## rutile SnO2 [P42/mnm], at 4 GPa
GGA-PBEsol results
V/N: 11.9 A^3/atom
observed: SnO2 (P42/mnm) at ambient pressure: volume = 11.97 Å³/atom (diffraction)

## hexagonal IrCu [P-6m2]
LDA results
V/N: 12.8 A^3/atom